When an ultrathin sheet of Hf2Te3S3 is calculated with PBE, the lattice constant a is 3.767 Å, the lattice constant b is 5.457 Å and the height between the outermost atoms is 6.849 Å.
We ran PBE+D3(BJ) on an antimony atom occupying a tellurium lattice site in PtTe (R-3m) (with 12.5% antimony) and found that its lattice constant a is 3.962 Å, its lattice constant c is 19.65 Å, its mean distance from the doped site to its 3 nearest neighbours is 2.609 Å and its change in volume per atom is -0.202 %.
We ran PBEsol on Hf2Zr2TiN5 (R-3m) and found that its lattice constant a is 3.163 Å and its lattice constant c is 38.58 Å.
When a nickel atom occupying a cobalt lattice site in KCo2In9 (P6/mmm) (substituted fraction x = 1/4) is calculated with PBEsol, the lattice constant a is 8.698 Å, the lattice constant c is 4.221 Å, the mean distance from the doped site to its 9 nearest neighbours is 2.731 Å and the change in volume per atom is 0.417 %.
When HgZnS2 (P3m1) is calculated with r2SCAN, the lattice constant a is 3.970 Å and the lattice constant c is 19.88 Å.
We ran PBE on a hafnium atom occupying a bismuth lattice site in Bi2O2Se (I4/mmm) (substituted fraction x = 1/10) and found that its lattice constant a is 3.934 Å, its lattice constant c is 12.20 Å, its mean distance from the doped site to its 4 nearest neighbours is 2.079 Å and its change in volume per atom is -1.308 %.
When Al3P2As (Imm2) is calculated with PBEsol, the lattice constant a is 3.916 Å, the lattice constant b is 11.74 Å, the lattice constant c is 5.535 Å, the density is 2.841 g/cm³, the mean distance to the nearest neighbour is 2.381 Å and the shortest distance between two atoms is 2.369 Å.
When Ba substituting for La (next to 16 Al) in La2CuAl7 (P4mm) (25% Ba) is calculated with r2SCAN, the lattice constant a is 4.339 Å, the lattice constant c is 11.06 Å, the mean distance from the doped site to its 16 nearest neighbours is 3.481 Å and the change in volume per atom is 2.284 %.
We ran PBE on a nitrogen atom occupying a carbon lattice site (site 6 of 6) in SnSi5C6 (P3m1) (with 5.56% nitrogen) and found that its lattice constant a is 3.160 Å, its lattice constant c is 15.75 Å, its mean distance from the doped site to its 4 nearest neighbours is 2.036 Å and its change in volume per atom is -0.560 %.
When a germanium atom occupying an aluminum lattice site (site 2 of 2) in Ru2Ir2CuAl3 (I-4m2) (with 16.7% germanium) is calculated with PBEsol, the lattice constant a is 4.202 Å, the lattice constant c is 11.90 Å, the mean distance from the doped site to its 8 nearest neighbours is 2.560 Å and the change in volume per atom is 0.246 %.
We ran r2SCAN on a niobium atom occupying a titanium lattice site (next to 6 C) in Zr2Ti2C3N (R3m) (with 25% niobium) and found that its lattice constant a is 3.206 Å, its lattice constant c is 31.20 Å, its mean distance from the doped site to its 6 nearest neighbours is 2.254 Å and its change in volume per atom is 1.025 %.
We ran PBE+D3(BJ) on BiSbSeTe2 (Pm) and found that its lattice constant a is 7.372 Å, its lattice constant b is 4.249 Å, its lattice constant c is 10.09 Å, its density is 7.205 g/cm³, its mean distance to the nearest neighbour is 2.970 Å and its β of the conventional cell is 104.1 °.
We ran PBE on WMoGe2Si2 (Cmmm) and found that its lattice constant a is 4.650 Å, its lattice constant b is 8.079 Å, its lattice constant c is 4.640 Å, its density is 9.167 g/cm³, its mean distance to the nearest neighbour is 2.645 Å and its shortest distance between two atoms is 2.600 Å.
We ran PBE+D3(BJ) on Sr substituting for La in 2H-LaBr2 (P63/mmc) (1 in 8) and found that its lattice constant a is 4.102 Å, its lattice constant c is 13.63 Å, its mean distance from the doped site to its 6 nearest neighbours is 3.040 Å and its change in volume per atom is 0.994 %.
When a chromium atom occupying an iron lattice site (next to 6 Fe and 2 Mn) in MnFe5 (P-3m1) (with 3.33% chromium) is calculated with PBEsol (remark: doubtful), the lattice constant a is 3.957 Å, the lattice constant c is 4.838 Å, the mean distance from the doped site to its 8 nearest neighbours is 2.422 Å and the change in volume per atom is 0.248 %.
We ran PBEsol on a phosphorus atom occupying a sulfur lattice site (site 3 of 5) in a sheet of HfSn2S5Se (with 20% phosphorus) and found that its lattice constant a is 3.601 Å, its lattice constant b is 18.90 Å, its height between the outermost atoms is 3.683 Å, its mean distance from the doped site to its 3 nearest neighbours is 2.644 Å and its change in area per atom is -2.114 %.
We ran PBE+D3(BJ) on a bismuth atom occupying a tin lattice site in TiSnS4 (P3m1) (substituted fraction x = 1/4) and found that its lattice constant a is 3.564 Å, its lattice constant c is 11.45 Å, its mean distance from the doped site to its 6 nearest neighbours is 2.667 Å and its change in volume per atom is 1.579 %.
In the lab, CePtSi2 (Cmcm) shows a = 4.288, b = 16.718, c = 4.238 Å (diffraction, on the paper's own axes). We ran PBE on CePtSi2 (Cmcm) and found that its lattice constant a is 4.268 Å, its lattice constant b is 16.70 Å, its lattice constant c is 4.237 Å, its density is 8.609 g/cm³, its mean distance to the nearest neighbour is 2.598 Å and its shortest distance between two atoms is 2.409 Å.
We ran r2SCAN on Li substituting for Ag in AgCuAl3 (P3m1) (1 in 6) and found that its lattice constant a is 4.209 Å, its lattice constant c is 5.194 Å, its mean distance from the doped site to its 11 nearest neighbours is 2.658 Å and its change in volume per atom is -0.707 %.
Experiment gives HfC (Fm-3m) a = 4.648 Å (B1). When rock salt HfC (Fm-3m) is calculated with PBEsol, the lattice constant a is 4.618 Å.
We ran PBE on a bismuth atom occupying a titanium lattice site (site 1 of 2) in HfTi2NbN4 (P3m1) (substituted fraction x = 1/8) and found that its lattice constant a is 3.055 Å, its lattice constant c is 10.76 Å, its mean distance from the doped site to its 6 nearest neighbours is 2.368 Å and its change in volume per atom is 4.250 %.
We ran r2SCAN on a sulfur atom occupying a nitrogen lattice site in CrMo3C2N2 (P-3m1) (substituted fraction x = 1/8) (remark: doubtful) and found that its lattice constant a is 2.882 Å, its lattice constant c is 11.16 Å, its mean distance from the doped site to its 6 nearest neighbours is 2.336 Å and its change in volume per atom is 3.207 %.
We ran r2SCAN on Sn2Si2CGe3 (Pmm2) and found that its lattice constant a is 3.931 Å, its lattice constant b is 7.798 Å and its lattice constant c is 5.557 Å.
When a phosphorus atom occupying a sulfur lattice site (site 6 of 6) in Cd2ZnS3 (P3m1) (with 16.7% phosphorus) is calculated with PBE, the lattice constant a is 4.017 Å, the lattice constant c is 20.46 Å, the mean distance from the doped site to its 4 nearest neighbours is 2.568 Å and the change in volume per atom is -0.461 %.
When WMoSe4 (P-6m2) is calculated with r2SCAN+D3(BJ), the lattice constant a is 3.301 Å and the lattice constant c is 13.04 Å.
When In5GaP3As3 (P3m1) is calculated with LDA, the lattice constant a is 4.134 Å and the lattice constant c is 20.31 Å.
When InAl5 (C2/m) is calculated with PBE, the lattice constant a is 5.079 Å, the lattice constant b is 9.107 Å and the lattice constant c is 4.998 Å.
Experimentally, unstrained WSi2 (MoSi2 type, I4/mmm) has a = 3.212, c = 7.835 Å. When tetragonal WSi2 (I4/mmm) (-1.2% biaxial strain in the (001) plane) is calculated with PBEsol, the lattice constant a is 3.165 Å and the lattice constant c is 7.853 Å.
When Sc5In2N7 (R-3m) is calculated with PBE, the lattice constant a is 3.241 Å and the lattice constant c is 54.97 Å.
We ran PBE on a boron atom occupying a silicon lattice site (4-fold site) in Ge3Si3N8 (Imm2) (substituted fraction x = 1/6) and found that its lattice constant a is 5.648 Å, its lattice constant b is 5.651 Å, its lattice constant c is 8.001 Å, its mean distance from the doped site to its 4 nearest neighbours is 1.730 Å and its change in volume per atom is -2.059 %.
We ran PBE on InSb (Cmcm) and found that its lattice constant a is 6.101 Å, its lattice constant b is 6.255 Å and its lattice constant c is 18.45 Å.
We ran PBE+D3(BJ) on a tantalum atom occupying a molybdenum lattice site (site 2 of 3) in WMo3S8 (P1) (substituted fraction x = 1/12) and found that its lattice constant a is 3.169 Å, its lattice constant b is 5.489 Å, its lattice constant c is 12.02 Å, its mean distance from the doped site to its 6 nearest neighbours is 2.437 Å and its change in volume per atom is -0.220 %.